r²SCAN gives TaW5 (Cmmm) a density of states within about 0.2 eV of the Fermi level of 0.341 states/eV per atom. TASK predicts that CoMn3Ni4 (P4/mmm) (remark: not the ground state) has a density of states within about 0.2 eV of the Fermi level of 0.498 states/eV per atom, a spin polarisation near the Fermi level of -49.51 % and a largest spin moment on one atom of 3.659 μB. PBEsol predicts that Hf2PdAu (Fm-3m) has a density of states within about 0.2 eV of the Fermi level of 0.989 states/eV per atom and a mean Fermi velocity of 4.461 10⁵ m/s. PBEsol gives HfW2C2 (R-3m) a density of states within about 0.2 eV of the Fermi level of 0.434 states/eV per atom, a shear modulus (Hill average) of 166.8 GPa, a Young's modulus (Hill average) of 424.2 GPa, an elastic constant C11 of 537.0 GPa, an elastic constant C12 of 145.2 GPa and an elastic constant C13 of 227.5 GPa. PBEsol predicts that SrRhSn (P4/nmm) (+1% uniaxial deformation along [110]) has a density of states within about 0.2 eV of the Fermi level of 0.787 states/eV per atom, an energy relative to the unstrained cell of 0.852 meV/atom and a uniaxial stress, positive in tension of 0.789 GPa. r2SCAN-L gives PtMn3B2 (Fmm2) a density of states within about 0.2 eV of the Fermi level of 0.805 states/eV per atom, a spin polarisation near the Fermi level of -15.42 % and a largest spin moment on one atom of 2.939 μB. optB88-vdW gives Pd3Cu (Pmmm) a density of states within about 0.2 eV of the Fermi level of 1.483 states/eV per atom, a mean Fermi velocity of 2.247 10⁵ m/s, a Drude plasma energy (mean over directions) of 5.048 eV and a resistivity times mean free path, ρλ (mean over directions) of 6.922 10⁻¹⁶ Ω m². revTPSS gives TiCr2 (Fd-3m) a density of states within about 0.2 eV of the Fermi level of 0.535 states/eV per atom. SOGGA11 predicts that Cu2ZrAs2 (P-3m1) has a density of states within about 0.2 eV of the Fermi level of 0.160 states/eV per atom. SOGGA predicts that ordered In0.5Ga0.5Sb0.25As0.75 (P3m1) has a density of states within about 0.2 eV of the Fermi level of 0.030 states/eV per atom. optB86b-vdW gives BaSrPdSi (R3m) a density of states within about 0.2 eV of the Fermi level of 0.687 states/eV per atom. optB86b-vdW gives ordered In0.5Al0.5Bi (Pmmn) a density of states within about 0.2 eV of the Fermi level of 0.410 states/eV per atom. HSE06 predicts that TiNbCu (P4/nmm) has a density of states within about 0.2 eV of the Fermi level of 0.737 states/eV per atom. HSE06 gives phi-AgIn2 (I4/mcm) (at 2 GPa) a density of states within about 0.2 eV of the Fermi level of 0.311 states/eV per atom. r²SCAN predicts that ordered Zr0.5Ti0.5Si (Amm2) has a density of states within about 0.2 eV of the Fermi level of 0.309 states/eV per atom, a mean Fermi velocity of 3.920 10⁵ m/s, a Drude plasma energy (mean over directions) of 3.197 eV, a resistivity times mean free path, ρλ (mean over directions) of 24.42 10⁻¹⁶ Ω m² and an energy relative to the Pmn21 structure of 23.15 meV/atom. HSE06 gives Ta3W2N5 (P-6m2) a density of states within about 0.2 eV of the Fermi level of 0.282 states/eV per atom. HSE06 predicts that ordered NiIn0.25Al0.75 (P4/mmm) has a density of states within about 0.2 eV of the Fermi level of 0.283 states/eV per atom. PBEsol gives Tl2AsBi (I-42d) a density of states within about 0.2 eV of the Fermi level of 0.173 states/eV per atom. PBEsol predicts that TaSi2 (P4/nmm) has a density of states within about 0.2 eV of the Fermi level of 0.327 states/eV per atom, a Drude plasma energy (mean over directions) of 4.240 eV, a Drude plasma energy (in the basal plane) of 4.650 eV, a Drude plasma energy (along c) of 3.268 eV, a resistivity times mean free path, ρλ (mean over directions) of 15.96 10⁻¹⁶ Ω m² and a resistivity times mean free path, ρλ (in the basal plane) of 13.46 10⁻¹⁶ Ω m². In the lab, TaSi2 (P6222) shows a plasma energy of 2.7 eV (optical) and a plasma energy of 2.6 eV (Drude fit to optical constants). PBEsol predicts that Ba2Ag (P-3m1) has a density of states within about 0.2 eV of the Fermi level of 0.972 states/eV per atom, a mean Fermi velocity of 3.782 10⁵ m/s, a shear modulus (Hill average) of 4.97 GPa, a Young's modulus (Hill average) of 13.00 GPa, an elastic constant C11 of 21.13 GPa and an elastic constant C12 of 7.51 GPa. SOGGA gives MgHfIr2 (Fm-3m) a density of states within about 0.2 eV of the Fermi level of 0.084 states/eV per atom. r2SCAN+SOC gives AgCuZnGeTe4 (I-4) (-1.5% biaxial strain in the (001) plane) a density of states within about 0.2 eV of the Fermi level of 0.063 states/eV per atom. MS-PBEl gives CoNiAgIr (Pmm2) (ε = +1% along [010], all other strain components zero) a density of states within about 0.2 eV of the Fermi level of 0.857 states/eV per atom, a mean Fermi velocity of 3.262 10⁵ m/s, a spin polarisation near the Fermi level of -35.45 %, a largest spin moment on one atom of 2.069 μB, an energy relative to the unstrained cell of 0.673 meV/atom and a uniaxial stress, positive in tension of 2.481 GPa. r2SCAN+D3(BJ) gives Cu2VS4 (P-42m) (+1.6% equibiaxial strain in (001)) a density of states within about 0.2 eV of the Fermi level of 0.770 states/eV per atom, an energy relative to the unstrained cell of 3.614 meV/atom and a mean in-plane stress, positive in tension of 1.618 GPa.